First-principles data

| Crystal | Space group | Case | Functional | Remark | Result | expt. |
|---|---|---|---|---|---|---|
| LaMgB3O7 | Cmme | - | r²SCAN | - | formation energy -3.02 eV per atom | - |
| aluminum molybdenum nitride Al35MoN36 | P3m1 | - | HSEsol | the magnetic order is undecided | largest atomic moment 0.46 μB; magnetisation 0.02 T | - |
| Sr3Mg7Sn4 | C2/m | - | r²SCAN+rVV10 | - | formation energy -0.47 eV per atom | - |
| zinc blende ZnSe | - | (1 1 0)-oriented surface | r²SCAN+rVV10 | - | ionization potential 5.95 eV | ionisation energy = 6.82 eV ((110) face) |
| A15 Nb3Sb | - | - | r²SCAN | - | energy of the cheapest swap of two unlike atoms 2.92 eV | - |
| CaGe2O5 | P-1 | - | a learned potential, on slabs that it relaxed and DFT didn't | - | mean surface energy of the equilibrium shape, from slabs that a learned potential relaxed and DFT didn't 1.21 J/m²; share of the equilibrium shape on its main form of face, from slabs that a learned potential relaxed and DFT didn't 33 %; flatness of the equilibrium shape, from slabs that a learned potential relaxed and DFT didn't 1.73; elongation of the equilibrium shape, from slabs that a learned potential relaxed and DFT didn't 1.21; sphericity of the equilibrium shape, from slabs that a learned potential relaxed and DFT didn't 0.869 | - |
| intermetallic Y3Ni2Al9 | Immm | - | r²SCAN | - | density 4.14 g/cm³; energy above competing phases 53 meV/atom; cohesive energy 4.41 eV/atom; states at Fermi level 0.37 per eV per atom | - |
| magnesium tin oxide MgSn2O5 | Cmcm | - | an optimally tuned hybrid with spin-orbit coupling | - | calculated band gap 4.65 eV | - |
| hafnium titanium oxide Hf3TiO8 | I-42m | - | HSE06 | without LO-TO splitting | highest zone-center phonon frequency 768 cm⁻¹ | - |
| sodium strontium tantalum oxide NaSr3TaO6 | R-3c | - | r²SCAN+U ΔSCF, scaled to measurement | - | estimated energy of Ce³⁺'s lowest 4f-5d absorption 3.08 eV | - |
| In4As3P | Pmm2 | Al interstitial defect (Al_i) | r²SCAN+rVV10, against HSE06's band edges | - | defect's deepest level, from the nearer band edge 0.07 eV | - |
| nickel silicide Ni3Si2 | Cmcm | F interstitial defect (F_i) | r²SCAN | - | volume that one added F atom takes up 14.9 Å³; change of the cell's net moment with one F atom added 0.00 μB | - |
| Ho2CdS4 | Fd-3m | - | HSE06 | 4f levels left out | calculated least direct gap 2.07 eV; calculated band gap with spin-orbit coupling 2.02 eV | - |
| MnFeCo2 | Fm-3m | elements: metals | r²SCAN | - | energy of the cheapest swap of two unlike atoms 0.00 eV | - |
| Ca3Ag2Zn2P4 | P-3m1 | - | r²SCAN+rVV10 | - | elongation of the equilibrium shape 1; flatness of the equilibrium shape 1.08; share of the equilibrium shape on its main form of face 28 %; mean surface energy of the equilibrium shape 0.861 J/m²; formation energy of a 5 nm particle -0.679 eV per atom; sphericity of the equilibrium shape 0.93 | - |
| CaSiF6 | R-3 | - | HSE06 | - | net magnetic moment 0.00 μB per atom | - |
| chromium zirconium oxide CrZr15O32 | P1 | (0 3 -2)-oriented surface | r²SCAN | may be polar | surface energy 1.21 J/m² | - |
| intermetallic BaAg5In | I-4m2 | - | r²SCAN | - | mean energy of a set of vacancies 0.73 eV | - |
| magnesium beryllium selenide MgBe2Se3 | Cc | - | HSE06 | - | calculated band gap 3.53 eV | - |
| cobalt tantalum sulfide Co2Ta9S6 | P-62m | - | r²SCAN | - | volume 17.8 Å³ per atom | - |
| rock salt HfC | - | (1 0 0)-oriented surface | r²SCAN+rVV10 | - | surface energy 2.15 J/m² | HfC (phase not stated): mean surface energy = 1.825 J/m² (1773 K, multiphase equilibrium) |
| rubidium barium tantalum sulfide RbBaTaS4 | Pnma | - | r²SCAN | - | formation energy -1.74 eV per atom | - |
| hafnium molybdenum sulfide HfMo7S16 | Cm | - | r²SCAN+D4 | - | bulk modulus 55 GPa | - |
| Eu2H3I | P-3m1 | - | HSE06 | - | calculated least direct gap 1.68 eV | - |
| intermetallic LuCoIn4Sn | P4/mmm | - | r²SCAN+rVV10 | - | shear modulus 30 GPa; Young's modulus 78 GPa | - |
| aluminum tantalum oxide AlTaO4 | C2/m | - | derived from HSE06, and from the study of self-trapping (r²SCAN, with the carrier's self-interaction removed), with any spin-orbit correction | - | calculated band gap, with any spin-orbit shift, less the depth of the self-trapped electron's level 4.44 eV | - |
| holmium magnesium telluride Ho2MgTe4 | Fd-3m | - | r²SCAN+rVV10 | 4f moments left out | net magnetic moment 0.00 μB per atom | - |
| cadmium aluminum oxide Cd2Al2O5 | R3m | - | an optimally tuned hybrid (PBE-based, with a spin-orbit correction) | - | calculated excess of the least direct gap over the band gap, by the optimally tuned hybrid 0.20 eV | - |
| SrZrN2 | R-3m | - | r²SCAN | - | calculated least direct gap 1.13 eV | - |
| rock salt HfN | - | - | r²SCAN | - | density 13.82 g/cm³; energy above competing phases 37 meV/atom; cohesive energy 7.52 eV/atom; states at Fermi level 0.30 per eV per atom | density = 13.8 g/cm³, cohesive energy = 8.03 eV per atom (NaCl type) |
| potassium lead indium oxide K2PbIn2O6 | Cmcm | (0 0 1)-oriented surface | r²SCAN | - | ionization potential 2.64 eV | - |
| X2-Sc2SiO5 | C2/c | Zn interstitial defect (Zn_i) | r²SCAN, against HSE06's band edges | - | defect's donor level, below the conduction-band bottom 1.84 eV; defect's acceptor level, above the valence-band top 5.49 eV; defect's deepest level, from the nearer band edge 1.84 eV | - |